GGA-PBEsol run on Br3 Cl1 Cs2 Pd1 [Amm2] finished: volume = 39.4 Å³ per atom
GGA-PBEsol run on Mg3Sb2 [P-3m1] (remark: without LO-TO splitting) finished: highest zone-center phonon frequency = 246 cm⁻¹
HSE06@PBE run on ordered Mg0.5Zn0.5O [P-4m2], +2.4% biaxial strain in the (001) plane, other dimensions held finished: calculated smallest direct gap = 3.424 eV [lab value: Mg0.5Zn0.5O (alloy, P63mc): band gap 4.5 eV (film)]
PBE+SOC run on ZrTiSe4, sheet (remark: doubtful) finished: work function = 5.33 eV
GLLB-SC run on ordered Cd0.5Zn0.5Te [Cm], -1.5% biaxial strain in the (001) plane finished: mean electron effective mass = 0.09 electron masses
HSE06@PBE run on Ga1 Te1 [R3m] finished: calculated band gap = 0.49 eV [lab value: Ga1 Te1 (layered, C2/m): band gap 1.66 eV (300 K)]
PET-MAD-S 1.6+D3(BJ) (machine-learned potential) run on Ga4 S1 Se2 Te1 [P3m1] finished: bulk modulus = 32 GPa
GGA-PBE run on Nb1 P1 [F-43m] finished: volume = 21.7 Å³ per atom